Rb6ZnCl8 [R-3] by r2SCAN with spin–orbit coupling → spin-splitting energy ΔE (VB) 0.00 meV, linear-in-k valence-band spin-splitting parameter 0.00 eV Å, conduction band spin-splitting energy 0.00 meV, spin-splitting parameter α of the conduction band 0.00 eV Å
CaLa$_{4}$N$_{4}$ (calcium lanthanum nitride) [I4/m, no. 87] by DFT (r2SCAN) → σ$_{abs}$/V for a small spherical nanoparticle in water at λ = 400–700 nm 9.2 μm²/μm³, σ$_{abs}$/V for a small spherical nanoparticle in water at λ = 700–1350 nm 12 μm²/μm³
Pd$_{12}$Ga$_{3}$Sn intermetallic [P4/mmm, no. 123] by DFT (r2SCAN) → occupation n_4d per Pd atom 9.3, E$_{F}$-referenced center of mass of the occupied Pd 4d partial DOS -2.69 eV, occupation n_4s per Ga atom 1.2, E$_{F}$-referenced center of mass of the occupied Ga 4s partial DOS -6.43 eV, occupation n_4p per Ga atom 1.9, E$_{F}$-referenced center of mass of the occupied Ga 4p partial DOS -3.82 eV
Sr(BF$_{4}$)Br [Pmn2$_{1}$, no. 31] by DFT (r2SCAN) → volume per atom 15.5 Å³ per atom
CrB-type YGe by DFT (r2SCAN) → R(450 nm) 44 %, R(550 nm) 41 %, R(633 nm) 39 %, R(650 nm) 39 %
ScZr2 [Cmcm] by DFT (r2SCAN) → occupation n_3d per Sc atom 1.8, E$_{F}$-referenced center of mass of the occupied Sc 3d partial DOS -1.09 eV, occupation n_4d per Zr atom 3.2, E$_{F}$-referenced center of mass of the occupied Zr 4d partial DOS -1.20 eV
AgNb$_{2}$F$_{11}$ (silver niobium fluoride) [Ibam, no. 72] by DFT (r2SCAN) → calculated density 3.93 g cm⁻³
GaPO4 [C2221] by DFT (r2SCAN) → r²SCAN energy gap without spin-orbit interaction 5.36 eV; vs experiment: GaPO4 (P3121): band gap = 7.1 eV
C$_{14}$H$_{12}$N$_{4}$O$_{3}$ [P$\bar{1}$, no. 2] by r2SCAN+rVV10 → elastic tensor component C$_{11}$ 33.9 GPa, elastic tensor component C$_{12}$ 6.7 GPa, elastic tensor component C$_{13}$ 8.1 GPa, elastic tensor component C$_{22}$ 18.0 GPa, elastic tensor component C$_{23}$ 13.0 GPa, elastic tensor component C$_{33}$ 30.3 GPa
Ba$_{2}$Ag$_{4}$SnSb$_{3}$ (barium silver tin antimonide) [P$\bar{4}$m2, no. 115] by r2SCAN+rVV10 → L* value 68, CIELAB a* -2, CIELAB b* -5, C* 6
Ba$_{5}$As$_{2}$O$_{2}$ [Ima2, no. 46] by r2SCAN+rVV10 → shear modulus 17.2 GPa, Young's modulus of elasticity 45.5 GPa, Poisson's ratio σ 0.32, calculated density 5.05 g cm⁻³, bulk modulus 43.0 GPa, universal anisotropy index A^U 0.24
PaNCl [Pmmn, no. 59] by r2SCAN+rVV10 → intralayer electron effective mass 2.5 mₑ, m$_{e}$* (DOS) 4.3 mₑ, N$_{C}$ (300 K) 2.3e+20 per cm³, CB1–CB2 separation within the CBM spin channel 0.00 eV, absolute energy difference between the majority- and minority-spin conduction band edges 0.46 eV, effective mass (holes) 4.6 mₑ
Ba$_{2}$Rh$_{3}$InSn$_{4}$ intermetallic [P$\bar{4}$m2, no. 115] by DFT (r2SCAN) → R(450 nm) 40 %, R(550 nm) 52 %, R(633 nm) 58 %, R(650 nm) 57 %
TlCa$_{3}$I$_{8}$ (thallium calcium iodide) [R$\bar{3}$m, no. 166] by r2SCAN+rVV10 → free-carrier plasma energy without interband screening 1.24 eV, minimum Drude plasma frequency over polarization directions 0.93 eV, lowest plasmon excitation energy 0.60 eV, onset of interband transitions 1.29 eV, transparency window width above the plasmon energy 0.69 eV, α$_{s}$ (opaque sample) 87 %
Cu$_{2}$AuPS$_{4}$ [I$\bar{4}$2m, no. 121] by DFT (r2SCAN) → mean atoms-in-molecules (AIM) charge on Cu 0.57 e, mean atoms-in-molecules (AIM) charge on Au 0.22 e, mean atoms-in-molecules (AIM) charge on P 1.25 e, mean atoms-in-molecules (AIM) charge on S -0.65 e
ScPt2ZnGa2 [P-3m1] by DFT (r2SCAN) → free-carrier plasma energy without interband screening 6.21 eV, minimum Drude plasma frequency over polarization directions 5.75 eV, lowest plasmon excitation energy 14.90 eV, plasmonic FOM (−Re ε/Im ε) at 633 nm 0.30, α$_{s}$ (opaque sample) 35 %, luminous transmittance T$_{lum}$ for a 10 nm thin film 32 %
ScCu$_{4}$ZnAl$_{2}$ intermetallic [R$\bar{3}$m, no. 166] by DFT (r2SCAN) → Sc 3d partial density of states at the Fermi level per eV per Sc atom 1.22, Cu 3d partial density of states at the Fermi level per eV per Cu atom 0.11, Zn 3d partial density of states at the Fermi level per eV per Zn atom 0.013, Al 3p partial density of states at the Fermi level per eV per Al atom 0.51
Ca$_{2}$IrPt$_{3}$Si$_{4}$ (calcium iridium platinum silicide) [P$\bar{4}$m2, no. 115] by DFT (r2SCAN) → width of the hyperbolic frequency range 0.23 eV, average interband dielectric loss factor ε″ over the 800–2500 nm band 40
Ca$_{2}$NiIrN$_{2}$ (calcium nickel iridium nitride) [Pmmm, no. 47] by DFT (r2SCAN) → Ca 3d partial density of states at the Fermi level per eV per Ca atom 0.14, Ni 3d partial density of states at the Fermi level per eV per Ni atom 0.72, Ir 5d partial density of states at the Fermi level per eV per Ir atom 0.56, N 2p partial density of states at the Fermi level per eV per N atom 0.29
TlOs(PO4)2 [P-3] by DFT (r2SCAN) → energy above hull (E$_{hull}$) 6 meV/atom, cohesive energy E$_{c}$ 5.12 eV per atom, calculated density 5.57 g cm⁻³, formation energy with SOC -1.797 eV per atom
K2UO2Se2 [C2/m] by r2SCAN with spin–orbit coupling → spin-splitting energy ΔE (VB) 0.00 meV, linear-in-k valence-band spin-splitting parameter 0.00 eV Å, conduction band spin-splitting energy 0.00 meV, spin-splitting parameter α of the conduction band 0.00 eV Å
La8RuGa2 [C2/m] by DFT (r2SCAN) → nearest-neighbour La–Ru distance 2.77 Å, La–La nearest-neighbor distance 3.06 Å, nearest-neighbour La–Ga distance 3.25 Å
Cs$_{2}$CrPu$_{3}$O$_{12}$ (cesium chromium plutonium oxide) [C2/m, no. 12] by r2SCAN+U → occupation n_5f per Pu atom 4.7, centre of gravity of the occupied Pu 5f states with respect to the top of the valence band -2.18 eV, occupation n_2p per O atom 4.5, centre of gravity of the occupied O 2p states with respect to the top of the valence band -2.85 eV
ScTi$_{3}$Zn$_{4}$ intermetallic [P4/mmm, no. 123] by DFT (r2SCAN) → total magnetic moment per atom 0.00 Bohr magnetons per atom
MnV5Cl12 [C2/m] by r2SCAN+U+rVV10 → hole eff. mass (a direction) 3.3 mₑ, m$_{h}$* along b 3.8 mₑ
Sc$_{5}$MgAs$_{6}$ (scandium magnesium arsenide) [C2/m, no. 12] by DFT (r2SCAN) → free-carrier plasma energy without interband screening 2.91 eV, lowest plasmon excitation energy 17.15 eV, onset of interband transitions 0.42 eV, α$_{s}$ (opaque sample) 59 %, luminous transmittance T$_{lum}$ for a 10 nm thin film 38 %, width of the hyperbolic frequency range 0.00 eV
LuInI$_{6}$ (lutetium indium iodide) [C2, no. 5] by r2SCAN+rVV10 → intralayer electron effective mass 1.4 mₑ, m$_{e}$* (DOS) 2.3 mₑ, N$_{C}$ (300 K) 9e+19 per cm³, energy separation to the next conduction band 1.85 eV, effective mass (holes) 1.4 mₑ, effective hole mass in the layer plane 1.9 mₑ
C22H22Ag2N8O6S2 [P-1] by r2SCAN+rVV10 → mean atoms-in-molecules (AIM) charge on Ag 0.59 e, mean atoms-in-molecules (AIM) charge on C 0.31 e, mean atoms-in-molecules (AIM) charge on O -1.41 e, mean atoms-in-molecules (AIM) charge on N -1.33 e, mean atoms-in-molecules (AIM) charge on H 0.19 e, mean atoms-in-molecules (AIM) charge on S 3.40 e
LiSO3F [C2/m] by r2SCAN+rVV10 → bulk/shear modulus ratio 1.88, longitudinal elastic wave velocity (v$_{l}$) 3.69 km/s, transverse sound velocity 2.06 km/s, mean sound speed 2.29 km/s, Debye temperature T$_{D}$ 297 K, minimum lattice contribution to the thermal conductivity 0.82 W/(m·K)
Fe2NiIr6 [P42/mnm] by DFT (r2SCAN) → nearest-neighbour Fe–Ir distance 2.62 Å, nearest-neighbour Ni–Ir distance 2.63 Å
CsUSe$_{2}$F [P2$_{1}$/m, no. 11] by r2SCAN+rVV10 shifted to the HSE06 gap → refractive index at 589 nm in a direction 12° from the a axis 1.94, principal index of refraction at λ = 589 nm with vibration direction 28° from c 2.17, index of refraction along b at a wavelength of 589 nm 2.45
BaRu2Ga9 [P6/mmm] by DFT (r2SCAN) → Re(ε) at 633 nm 3.3, imaginary part of the dielectric constant at a wavelength of 633 nm 29